Computed values

r2SCAN+D4 run on GeAs2Se4 in R-3m finished: atomic volume = 22.8 Å3/atom
r2SCAN+rVV10 run on Ag2In2Te3S in C2 finished: atomic volume = 30.8 Å3/atom
DFT (r2SCAN) run on CaCu5-type LaNi5 in P6/mmm finished: atomic volume = 14.0 Å3/atom; vs experiment: volume = 14.42 Å³/atom (diffraction)
DFT (r2SCAN) run on Ra3Y(BO3)3 in R-3 finished: atomic volume = 15.3 Å3/atom
DFT (r2SCAN) run on CaAs2O6 in P63/mcm finished: atomic volume = 11.6 Å3/atom
DFT (r2SCAN) run on CaZr3O in Cmcm finished: atomic volume = 22.9 Å3/atom
DFT (r2SCAN) run on rock-salt CaSe finished: atomic volume = 26.1 Å3/atom
r2SCAN0 run on Lu8Y7BiO24 in P-3m1 finished: atomic volume = 14.7 Å3/atom